VMo₂TaSe₈ (space group P3m1), +1.5% uniaxial strain along [11-20] | mBEEF | electronic DOS in a window of about ±0.4 eV centered on the Fermi energy: 0.175 states/eV per atom | spin polarisation of the electronic states near the Fermi level: 6.10 % | maximum spin magnetic moment on a single atom: 1.337 μB
γ-tungsten oxide (W₁₈O₄₉), +0.75% biaxial strain in the (001) plane | r²SCAN | electronic DOS in a window of about ±0.4 eV centered on the Fermi energy: 0.190 states/eV per atom | mean in-plane stress (negative in compression): 3.674 GPa
CuInSbS₄ (space group Imma) | HSE | electronic DOS in a window of about ±0.4 eV centered on the Fermi energy: 0.242 states/eV per atom
CoPd₂NiSi₄ (space group Pm), -1% biaxial strain in the (001) plane | LAK | electronic DOS in a window of about ±0.4 eV centered on the Fermi energy: 0.261 states/eV per atom
RbFeI3 (space group P63/mmc), spins up-up-down-down | GGA-PBEsol | electronic DOS in a window of about ±0.4 eV centered on the Fermi energy: 0.733 states/eV per atom | maximum spin magnetic moment on a single atom: 3.292 μB | relative energy ΔE (FM start = 0): -4.903 meV per Fe atom
Li₂MgY₃S₆ (space group C2/m) | r²SCAN | electronic DOS in a window of about ±0.4 eV centered on the Fermi energy: 0.228 states/eV per atom
C₃Te₂ (space group Cmce), at 2 GPa | DFT-LDA | electronic DOS in a window of about ±0.4 eV centered on the Fermi energy: 0.251 states/eV per atom
Ca4WSnO8 (space group P4/mmm), on the lattice of Sr4WSnO8 | GGA-PBEsol | electronic DOS in a window of about ±0.4 eV centered on the Fermi energy: 0.203 states/eV per atom
Ta₇Pt₆ (space group R3̄m), -1% uniaxial strain along [11-20] | r²SCAN | electronic DOS in a window of about ±0.4 eV centered on the Fermi energy: 0.650 states/eV per atom | energy difference ΔE with respect to the unstrained lattice: 2.255 meV atom⁻¹ | uniaxial stress σ (positive in tension): -4.367 GPa
Zr₃NbSb₂As₂ (space group P6̄m2) | rMS-RPBEl | electronic DOS in a window of about ±0.4 eV centered on the Fermi energy: 0.421 states/eV per atom
CrAu4 (space group C2/m) | WC | electronic DOS in a window of about ±0.4 eV centered on the Fermi energy: 0.419 states/eV per atom | maximum spin magnetic moment on a single atom: 3.594 μB; vs observed: CrAu4 (Au4X structure, I4/m): ordered moment = 3.2 μB (for Cr, literature magnetic measurement)
Sn2SeS3 (space group Pmc21) | GGA-PBEsol | electronic DOS in a window of about ±0.4 eV centered on the Fermi energy: 0.118 states/eV per atom
Sc₇Ge₂Te₂ (space group Imm2), +1.5% uniaxial strain along [001] | DFT-LDA | electronic DOS in a window of about ±0.4 eV centered on the Fermi energy: 1.053 states/eV per atom
CrV₂CN₂ (space group Fmmm), +0.5% biaxial strain in the (001) plane | BEEF-vdW | electronic DOS in a window of about ±0.4 eV centered on the Fermi energy: 0.715 states/eV per atom | maximum spin magnetic moment on a single atom: 1.540 μB
CoNi₆Cu₅ (space group Immm) | GGA-PBEsol | electronic DOS in a window of about ±0.4 eV centered on the Fermi energy: 1.181 states/eV per atom | spin polarisation of the electronic states near the Fermi level: -45.69 % | maximum spin magnetic moment on a single atom: 1.764 μB
ordered NbRhAs₀.₇₅P₀.₂₅ (space group Pm) | HISS | electronic DOS in a window of about ±0.4 eV centered on the Fermi energy: 0.417 states/eV per atom
Zr₈C₄S (space group P4̄m2) | r²SCAN | electronic DOS in a window of about ±0.4 eV centered on the Fermi energy: 0.437 states/eV per atom
TaIrGe (space group P4̄3m) | vdW-DF-cx | electronic DOS in a window of about ±0.4 eV centered on the Fermi energy: 0.450 states/eV per atom
Co₅Ni₂Si₂Ge₂ (space group P3m1) | GGA-PBEsol | electronic DOS in a window of about ±0.4 eV centered on the Fermi energy: 0.928 states/eV per atom | spin polarisation of the electronic states near the Fermi level: -2.82 % | maximum spin magnetic moment on a single atom: 0.087 μB
NbMoO₅ (space group Pmma), on the lattice of IrMoO5 | HSE | electronic DOS in a window of about ±0.4 eV centered on the Fermi energy: 0.226 states/eV per atom
VP₂O₆F₂ (space group P3̄) | r²SCAN | electronic DOS in a window of about ±0.4 eV centered on the Fermi energy: 0.224 states/eV per atom | spin polarisation of the electronic states near the Fermi level: 100 % | maximum spin magnetic moment on a single atom: 1.063 μB
Ni₂AgS₄ (space group P2/m), -0.8% biaxial strain in the (001) plane | r²SCAN | electronic DOS in a window of about ±0.4 eV centered on the Fermi energy: 0.354 states/eV per atom | energy difference ΔE with respect to the unstrained lattice: 1.077 meV atom⁻¹ | mean in-plane stress (negative in compression): -1.048 GPa
SnAu₂H₈ (space group P1̄), -1.6% uniaxial strain along [100] | r2SCAN+D3(BJ) (remark: doubtful: the average over energy may be far from the value at the Fermi level itself, and can even change the other way) | electronic DOS in a window of about ±0.4 eV centered on the Fermi energy: 0.035 states/eV per atom
Lu₆P₃As₂Bi (space group C2/m) | GGA-PBEsol | electronic DOS in a window of about ±0.4 eV centered on the Fermi energy: 0.157 states/eV per atom